LaCo2Al3 (#191); DFT-r2SCAN; mean atomic volume: 17 A^3/atom
CsBiS2 (#194); r²SCAN+rVV10; mean atomic volume: 30 A^3/atom
LiV2OF7 (Imm2); r²SCAN+U; mean atomic volume: 12 A^3/atom
CsFeCrF6 (#74); r²SCAN+U; mean atomic volume: 16 A^3/atom
KHgCl3 (#221); HSEsol; mean atomic volume: 28 A^3/atom
Hf2Ni2Sn (#40); DFT-r2SCAN; mean atomic volume: 18 A^3/atom
NaCu3S3 (P-31m); DFT-r2SCAN; mean atomic volume: 18 A^3/atom
KAsF6 (P63mc); DFT-PBE; mean atomic volume: 27 A^3/atom; vs lab value: KAsF6 (R-3): volume 14.17 Å³/atom (291 K, diffraction)